formula  symmetry  case  functional  remark  result  experiment
CaAl₂S₄ (calcium aluminum sulfide)  I422  +0.8% [100] uniaxial strain  TASK  doubtful  harmonic mean of the directional hole effective masses 1.149 m_0  -
Cr-Co compound Cr₂Co  Fd3̄m  -  DFT-PBEsol  -  E_f 0.27 eV/atom  -
Zr-Ta-Mo compound ZrTa₄Mo  Amm2  +3% (010) biaxial strain  LAK  -  density of states within about 0.2 eV of the Fermi energy 1.141 states/eV per atom  -
Mn5Fe2Pd7  P4/mmm  on the lattice of Mn5Fe2Ni7  DFT-PBEsol  -  density of states within about 0.4 eV of the Fermi energy 0.924 states/eV per atom; spin polarisation in the vicinity of the Fermi level -36.35 %; largest single-site spin moment (m_max) 3.532 μ_B  -
Al₂Ga₂N₂PAs  Amm2  Amm2-type order, 50% pairs of dissimilar atoms  DFT-PBEsol  -  mean atomic volume 15.5 A^3/atom  -
Ga₂GeN  P6₃/mmc  P = 9 GPa  DFT-PBEsol  -  calculated VBM–CBM gap 0.00 eV  -
Co-Pd-Cu compound Co₄PdCu  P6̄  +0.8% [112̄0] uniaxial strain  DFT-r2SCAN  -  density of states within about 0.2 eV of the Fermi energy 0.731 states/eV per atom; spin polarisation in the vicinity of the Fermi level -62.55 %; largest single-site spin moment (m_max) 1.955 μ_B  -
La₂Se₂HF  P6̄m2  -  DFT-HSE06  -  me* 0.35 m_0  -
Ti-Pt-Al compound TiPt₄Al₃  P4/mmm  -  MS2  -  mean atomic volume 14.6 A^3/atom  -
In5GaAl2N2P6  Cm  -1% uniaxial strain along [001]  DFT-r2SCAN  -  calculated VBM–CBM gap 0.00 eV  -
Sc-Ta compound ScTa₅  C2/m  -  DFT-HSE06  -  mean atomic volume 19.0 A^3/atom  -
CuSn₂Zn₃O₆ (copper tin zinc oxide)  P4mm  -  r2SCAN+D3(BJ)  doubtful: a missing or small moment may come from starting with too little spin, or none  reflectance at 589 nm 17.96 %; index of refraction n for 589 nm light 2.441; k at 589 nm 0.249; index of refraction n for 193 nm light 1.882; k at 193 nm 0.889  -
C₄H₅NO₄S  P1̄  +4.5% (001) biaxial strain  r2SCAN+rVV10  -  calculated smallest direct gap 4.016 eV  -
Mg-Zr-Pd compound MgZrPd₂  Cmmm  -  DFT-PBEsol  -  E_f -0.66 eV/atom  -
SiO2  Ama2  -  DFT-HSE06  -  calculated smallest direct gap 7.477 eV  SiO2 (P42/mnm): optical gap = 8.75 eV (single crystal, 290 K, optical absorption threshold)
Ba₃SrNb₂O₉ (barium strontium niobium oxide)  P3̄m1  -  r2SCAN+rVV10  -  harmonic mean of the directional hole effective masses 1.819 m_0  -